Formula; Symmetry; Case; Functional; Result; experimental value
WP2; Cmc21; +2.4% uniaxial strain along [100]; LDA; "lattice parameter a 3.209 angstrom; b lattice parameter 11.04 angstrom; cell parameter along the c axis 4.900 angstrom; crystal density 9.411 g/cm³; mean nearest-neighbour (NN) spacing 2.257 angstrom; distance from tungsten to the closest atom in its first coordination shell 2.466 angstrom"; "WP2 (orthorhombic Cmc2_1, Cmc21): a = 3.164, c = 4.98 Å (powder X-ray diffraction, on the paper's own axes); unstrained WP2 (MoP2 type, Cmc21): density = 9.17 g/cm³"
paraelectric NbLiO3; -; -; LDA; "lattice parameter a 5.128 angstrom; cell parameter along the c axis 13.56 angstrom; crystal density 4.769 g/cm³; mean nearest-neighbour (NN) spacing 1.934 angstrom; minimum Nb–neighbor distance d_min 1.969 angstrom"; "a = 5.138, c = 13.499 Å (diffraction); NbLiO3 (R3c): density = 4.7 g/cm³ (single crystal, Li-deficient)"
GdYPt2Bi2; R3m; -; PBEsol; "lattice parameter a 4.715 angstrom; cell parameter along the c axis 23.09 angstrom; crystal density 11.82 g/cm³; mean nearest-neighbour (NN) spacing 2.879 angstrom"; -
tetragonal ordered Hf0.5Zr0.5O2; P-4m2; under biaxial strain of +4.5% in the (001) plane; PBEsol; "lattice parameter a 3.730 angstrom; cell parameter along the c axis 5.080 angstrom; crystal density 7.841 g/cm³; mean nearest-neighbour (NN) spacing 2.108 angstrom; distance from hafnium to the closest atom in its first coordination shell 2.104 angstrom; longest Hf–neighbour distance in the first coordination sphere 2.104 angstrom"; -
cubic Co; Fd-3m; -; LDA; "lattice parameter a 6.314 angstrom; crystal density 9.329 g/cm³; mean nearest-neighbour (NN) spacing 2.361 angstrom"; Co (α, hexagonal, P63/mmc): density = 8.9 g/cm³
tetragonal NaLaZr2O6 (sodium lanthanum zirconium oxide); P4/mmm; 4 GPa; PBE; "lattice parameter a 4.074 angstrom; cell parameter along the c axis 8.318 angstrom; crystal density 5.297 g/cm³; mean nearest-neighbour (NN) spacing 2.209 angstrom; distance from lanthanum to the closest atom in its first coordination shell 2.723 angstrom; longest La–neighbour distance in the first coordination sphere 2.881 angstrom"; -
orthorhombic TlTaS3 (thallium tantalum sulfide); Pnma; uniaxially strained by +2.25% along [100]; r²SCAN; "lattice parameter a 9.535 angstrom; b lattice parameter 3.518 angstrom; cell parameter along the c axis 14.26 angstrom; crystal density 6.685 g/cm³; mean nearest-neighbour (NN) spacing 2.513 angstrom; distance from sulfur to the closest atom in its first coordination shell 2.240 angstrom"; TlTaS3 (Pnma): a = 9.228, b = 3.503, c = 14.209 Å (diffraction, on the paper's own axes)
monoclinic RuNi3Si4 (ruthenium nickel silicide); Pm; under biaxial strain of +1% in the (001) plane; PBE; "lattice parameter a 5.502 angstrom; b lattice parameter 3.099 angstrom; cell parameter along the c axis 5.983 angstrom; crystal density 6.339 g/cm³; mean nearest-neighbour (NN) spacing 2.330 angstrom; distance from silicon to the closest atom in its first coordination shell 2.308 angstrom"; -
L11 CuNi; R-3m; -; PBE; "lattice parameter a 2.515 angstrom; cell parameter along the c axis 12.41 angstrom; crystal density 8.956 g/cm³; mean nearest-neighbour (NN) spacing 2.515 angstrom"; -
rhombohedral ordered GaTe0.25Se0.5S0.25; R3m; uniaxially strained by -2.25% along [11-20]; PBE+D3(BJ); "lattice parameter a 3.807 angstrom; cell parameter along the c axis 47.74 angstrom; crystal density 5.029 g/cm³; mean nearest-neighbour (NN) spacing 2.456 angstrom; distance from sulfur to the closest atom in its first coordination shell 2.394 angstrom; longest S–neighbour distance in the first coordination sphere 2.419 angstrom"; -
tetragonal ordered Ga0.75Al0.25As; P-4m2; under biaxial strain of -1% in the (001) plane; PBEsol; "lattice parameter a 3.985 angstrom; cell parameter along the c axis 11.47 angstrom; crystal density 4.885 g/cm³; mean nearest-neighbour (NN) spacing 2.453 angstrom; distance from gallium to the closest atom in its first coordination shell 2.455 angstrom; longest Ga–neighbour distance in the first coordination sphere 2.458 angstrom"; -
rock-salt SnSb; Fm-3m; -1% uniaxial strain along [111]; PBE; "lattice parameter a 6.177 angstrom; crystal density 6.778 g/cm³; mean nearest-neighbour (NN) spacing 3.088 angstrom; distance from tin to the closest atom in its first coordination shell 3.088 angstrom; longest Sn–neighbour distance in the first coordination sphere 3.088 angstrom"; "unstrained SnSb (B1, Fm-3m): density = 6.94 g/cm³; unstrained SnSb (cubic B1, Fm-3m): a = 6.142 Å"